* LiLa [P4/mmm]: DFT (PBEsol) density 4.363 g/cm³, mean distance to the nearest neighbour 3.328 Å, mean distance from La to its 12 nearest neighbours 3.417 Å, mean distance from Li to its 12 nearest neighbours 3.417 Å
* hexagonal TaP [P63/mmc, No. 194]: DFT (PBEsol) volume 15 Å³ per atom
* face-centered cubic Rh: r2SCAN+rVV10 density of states within about 0.4 eV of the Fermi level 1.315 states/eV per atom
* cubic NiHfGe [F-43m, No. 216]: PET-OMat-S (machine-learned potential) formation energy -0.7 eV per atom
* antifluorite SnMg2: r2SCAN meta-GGA lattice constant a 6.761 Å, density 3.596 g/cm³, mean distance to the nearest neighbour 2.928 Å; vs lab value: a = 6.765 Å (antifluorite, 298 K), density = 3.5 g/cm³ (cubic)
* tetragonal AgPt [P4/mmm, No. 123]: PET-MAD-S 1.6 (machine-learned potential) shear modulus (Hill average) 36.84 GPa, Young's modulus (Hill average) 102.2 GPa, elastic constant C11 238.6 GPa, elastic constant C12 99.72 GPa, elastic constant C13 129.9 GPa, elastic constant C33 168.7 GPa
* cubic BAs [F-43m], -1.2% biaxial strain in the (111) plane: PET-OMAD-S (machine-learned potential) volume 13 Å³ per atom; vs lab value: unstrained BAs (F-43m): volume = 13.63 Å³/atom (diffraction)
* CdO [Fm-3m], +0.75% biaxial strain in the (111) plane: PBE+D3(BJ) (remark: doubtful) density of states within about 0.2 eV of the Fermi level 0.045 states/eV per atom
* alpha-Hf: r2SCAN meta-GGA density of states within about 0.2 eV of the Fermi level 0.664 states/eV per atom, mean Fermi velocity 4.612 10⁵ m/s, Drude plasma energy (mean over directions) 4.288 eV, Drude plasma energy (in the basal plane) 4.220 eV, Drude plasma energy (along c) 4.421 eV, resistivity times mean free path, ρλ (mean over directions) 14.07 10⁻¹⁶ Ω m²
* hexagonal VP [P63/mmc, No. 194], on the lattice of TiP: DFT-LDA density of states within about 0.2 eV of the Fermi level 1.114 states/eV per atom
* hcp Ru [P63/mmc]: PET-OMAD-S (machine-learned potential) shear modulus (Hill average) 191.7 GPa, Young's modulus (Hill average) 480.9 GPa, elastic constant C11 583.2 GPa, elastic constant C12 177.1 GPa, elastic constant C13 194.7 GPa, elastic constant C33 635.9 GPa; vs lab value: shear modulus = 190.9 GPa (single crystal, 295 K), Young's modulus = 414 GPa (hcp, 293 K, static), C11 = 562.6 GPa (hcp, single crystal, 298 K, adiabatic), C12 = 187.2 GPa, C13 = 168.2 GPa (hcp, single crystal, 298 K), C33 = 640.5 GPa (hexagonal, single crystal, 293 K, ultrasonic)
* rhombohedral ordered Sc0.5Ga0.5N [R-3m, No. 166], +2% biaxial strain in the (0001) plane, other dimensions held: DFT (PBEsol) computed band gap 1.4 eV